Crystal, Symmetry, Case, Functional, Remark, Result, expt.
"monoclinic Cr2F5 (chromium(II,III) fluoride)", C2/c, -, DFT-LDA, -, largest spin moment on one atom 3.552 μB, "ordered moment 2.66 μB (for Cr, 2 K, neutron powder diffraction)"
orthorhombic Rh2Eu3Si2, Pbcm, -, PBE+U, -, largest spin moment on one atom 6.740 μB, -
monoclinic CoBaPO5, C2, -, PBE+U, -, largest spin moment on one atom 2.930 μB, -
trigonal Mn2YbSb2, P-3m1, "-3% (0001) biaxial strain, out-of-plane dimension fixed", GGA-PBEsol, 4f moments left out, "largest spin moment on one atom 3.466 μB; energy relative to the unstrained cell 16.03 meV/atom; mean in-plane stress, positive in tension -3.605 GPa", "unstrained Mn2YbSb2 (trigonal CaAl2Si2-type, P-3m1): ordered moment 3.6 μB (for Mn, neutron diffraction)"
orthorhombic FeMg3Si2O8, Pmc21, -, revPBE, -, largest spin moment on one atom 3.636 μB, -
EuCo2As2, I4/mmm, -, PW91, -, largest spin moment on one atom 6.648 μB, -
tetragonal MnMgO2, I41/amd, -, PBE+U, -, largest spin moment on one atom 4.590 μB, -
spinel tricobalt tetroxide, -, -, mBJ, -, largest spin moment on one atom 3.076 μB, "ordered moment 3.4 μB (spinel, for Co, neutron diffraction)"
orthorhombic CoLuGe2O7, Cmme, -, r²SCAN, -, largest spin moment on one atom 1.880 μB, -
orthorhombic Mn2Co2O7, Fdd2, -, r²SCAN, -, largest spin moment on one atom 2.640 μB, -
rhombohedral Cr2O3 (chromium(III) oxide), R-3c, "+1% (0001) biaxial strain, out-of-plane dimension fixed", PBEsol+U, -, largest spin moment on one atom 2.942 μB, "unstrained Cr2O3 (corundum, R-3c): ordered moment 2.8 μB (for Cr, neutron diffraction)"
tetragonal FeTl2F4, P4122, -, r²SCAN, -, largest spin moment on one atom 3.690 μB, -
triclinic V4CuCaO12, P-1, "+1.5% (001) biaxial strain, out-of-plane dimension fixed", GGA-PBE, -, "largest spin moment on one atom 0.593 μB; energy relative to the unstrained cell 1.335 meV/atom; mean in-plane stress, positive in tension 1.332 GPa", -
Sr2RuPbO6, P4/mmm, on the lattice of Ba2RuPbO6, GGA-PBEsol, -, largest spin moment on one atom 1.939 μB, -
tetragonal CrRbF4, P4/mbm, -, r²SCAN, -, largest spin moment on one atom 2.850 μB, -
monoclinic Mn7LaO12, -, -, r²SCAN, -, largest spin moment on one atom 3.940 μB, "ordered moment 3.86 μB (for Mn, the largest, on the A-site manganese, at 1.5 K, by neutron diffraction, on a powder)"
tetragonal FeLiF4, I41/amd, -, mBJ, not the ground state, largest spin moment on one atom 4.295 μB, -
SrMnO3, C2221, -, r²SCAN, -, largest spin moment on one atom 2.760 μB, "ordered moment 2.27 μB (4-layer polytype, for Mn, neutron powder diffraction)"
orthorhombic Bi2FeK4, C2221, -, GGA-PBE, -, largest spin moment on one atom 3.090 μB, -
Cu2CoO2F, P-3m1, -, r²SCAN, -, largest spin moment on one atom 2.740 μB, -
MgNiF4, Cmmm, -, GGA-PBE, -, largest spin moment on one atom 1.720 μB, -
trigonal ZnCoO2, P3m1, +1.5% (0001) biaxial strain, LDA+U, not the ground state, largest spin moment on one atom 2.731 μB, -
orthorhombic MnKSO4, Pnma, -, r²SCAN, -, largest spin moment on one atom 4.660 μB, -
monoclinic Ni2As2VO8, P21/c, -, PBE+U, -, largest spin moment on one atom 2.690 μB, -